CoPbH3 (space group Cmcm) | rVV10 | atomic volume: 11.7 A^3/atom
orthorhombic perovskite SrZrO3 (space group Pnma) | DFT-PBEsol | calculated direct gap Eg,dir: 3.761 eV
ordered Hf0.5Zr0.5Cl4 (space group P2), +1% equibiaxial strain in (001) | PBE+D3(BJ) | a-axis lattice constant: 6.255 Å | b-axis lattice constant: 7.468 Å | cell parameter along the c axis: 6.309 Å | D_calc: 3.297 g/cm^3 | mean nearest-neighbor separation: 2.388 Å | shortest Zr–X distance (X in the first shell): 2.324 Å
EuPb3 (space group Pm-3m) | DFT-PBEsol (remark: not the ground state) | net magnetic moment μ: 1.73 μB/atom
TiTaCo6 (space group P4/mmm), -1% uniaxial strain along [100] | DFT-PBEsol | calculated energy band gap: 0.00 eV
Zn5SSe2Te2 (space group Imm2) | Stillinger-Weber (force field) | atomic volume: 24.5 A^3/atom
GeTiO4 (space group Cmmm), lattice fixed to that of GeSiO4 | PBEsol+U | calculated energy band gap: 1.72 eV
NbTe2 (space group Pa-3) | DFT-PBEsol | D_calc: 7.414 g/cm^3 | mean nearest-neighbor separation: 2.789 Å | a-axis lattice constant: 6.781 Å | mean distance between the niobium site and the 6 closest atoms: 2.789 Å [measured: NbTe2 (C2/m): density = 7.6 g/cm³]
Sr2Co4AsSb3 (space group Amm2) | DFT-PBE | net magnetic moment μ: 0.32 μB/atom
ordered Ta0.8Nb0.2N (space group P-6m2) | DFT-PBEsol | E_f: -1.37 eV/atom
MnFeV2O7 (space group C2) | SevenNet-l3i5 (machine-learned potential) | atomic volume: 13.1 A^3/atom
MgZn2O3 (space group Imm2), +3% equibiaxial strain in (001) | HSE06@PBE | calculated energy band gap: 3.06 eV [measured: MgZn2O3 (alloy, P63mc): band gap = 3.99 eV (film, optical transmission)]
KLiTa2O6 (space group R3) | HSE06@PBE | calculated energy band gap: 4.46 eV
ZrWC2 (space group P4/mmm) | DFT-PBEsol (remark: without LO-TO splitting) | highest-frequency Γ mode without LO–TO splitting: 700 1/cm
Ti3C2 (space group R3m), under biaxial strain of +3% in the (0001) plane, other dimensions fixed | PET-OMat-S (machine-learned potential) | energy relative to the unstrained structure: 28.72 meV atom⁻¹ | average in-plane stress (σxx + σyy)/2 (tensile > 0): 11.92 GPa
2H-CuAlO2 (space group P63/mmc), -2.4% biaxial strain in the (0001) plane | GW (G₀W₀@PBE) | calculated energy band gap: 2.98 eV
MoSnS4 (space group Cmmm), under 3 GPa pressure | DFT (r2SCAN) | electronic density of states near the Fermi level (within about 0.2 eV): 0.465 states/eV per atom
WVO4 (space group Pmn21), +3% equibiaxial strain in (010) | DFT-PBE | distance from V to its farthest first-shell neighbor: 2.086 Å | (010) out-of-plane strain: -3.158 %
W3Cu2Al4 (space group C222) | DFT-PBEsol | atomic volume: 14.4 A^3/atom
alpha-GeTe (space group R3m), -1.6% equibiaxial strain in (0001) | DFT (LDA) | calculated direct gap Eg,dir: 0.443 eV
NiSi (space group Pmmn) | DFT-PBEsol | atomic volume: 11.3 A^3/atom [measured: NiSi (Pnma): volume = 12.10 Å³/atom (diffraction)]
Mn2PI (space group P-6m2) | vdW-DF-cx (remark: not the ground state) | calculated energy band gap: 0.00 eV
In6Ga2Te3Se5 (space group Pm), +2% equibiaxial strain in (001) | PBE+D3(BJ) | atomic volume: 31.0 A^3/atom
YSc2In3N6 (space group Cm) | DFT-PBEsol | a-axis lattice constant: 16.88 Å | b-axis lattice constant: 3.292 Å | cell parameter along the c axis: 5.653 Å | D_calc: 6.808 g/cm^3 | mean nearest-neighbor separation: 2.269 Å | lattice parameter β (conventional cell): 109.4 °